| Formula | Symmetry | System | Theory | Remark | Result | expt. |
|---|---|---|---|---|---|---|
| LuCu4In | F-43m | - | rev-vdW-DF2+U | - | near-Fermi-level density of states (DOS, window half-width ≈ 0.2 eV) 0.112 states/eV per atom | - |
| hexagonal YAl₂ | P6/mmm | - | LDA | - | enthalpy of formation -0.54 eV atom⁻¹ | YAl2 (Fd-3m): formation enthalpy = -160.4 kJ/mol (Calvet calorimetry) |
| rhombohedral YZnPS | R3̄m | - | r2SCAN+D3(BJ) | - | unit-cell edge length a 4.009 angstrom; c 37.32 angstrom; D_calc 4.168 g/cm3; mean nearest-neighbour distance 2.514 angstrom | - |
| cubic SrLaAgCu | F4̄3m | at the lattice parameters of CaLaAgCu | r2SCAN | - | near-Fermi-level density of states (DOS, window half-width ≈ 0.2 eV) 0.697 states/eV per atom; Fermi-surface average of v_F 4.455 10⁵ m/s; isotropically averaged Drude plasma energy 4.411 eV; directionally averaged resistivity–mean free path product 13.54 10⁻¹⁶ Ω m² | - |
| tetragonal HfCo₂Cu | P4/mmm | at the lattice parameters of HfRh₂Cu | PBEsol | - | lowest optical phonon frequency at Γ (imaginary shown as negative) 109.0 cm-1 | - |
| tetragonal Y₄AuZn | P4/mmm | - | OFR2 | - | atomic volume 26.0 Å3/atom | - |
| tetragonal Pd₂InTi | P4/mmm | - | RPA@r2SCAN | - | enthalpy of formation -0.63 eV atom⁻¹ | - |
| hexagonal BaPtZn | P6₃/mmc | under uniaxial strain of -1% in the [112̄0] direction | PET-OMat-S (machine-learned potential) | - | lowest optical phonon frequency at Γ (imaginary shown as negative) 44.46 cm-1 | - |
| rhombohedral ordered Ga₀.₄Al₀.₆N | R3m | - | rev-vdW-DF2 | - | harmonic mean of the directional hole effective masses 0.636 m_e | - |
| tetragonal ordered Mg₀.₅Zn₀.₅Se | I4̄2d | - | DD-RSH-CAM | - | calculated E_g^dir 3.514 eV | - |
| trigonal Ti₃S₄Te₂ | P3̄m1 | - | rVV10 | - | compression modulus 38 GPa | - |
| B2 NiMn | - | [001] axis strained by +4.5%, remaining dimensions unchanged | MEAM (force field) | without LO-TO splitting | highest-frequency Γ mode without LO–TO splitting 301 cm-1 | - |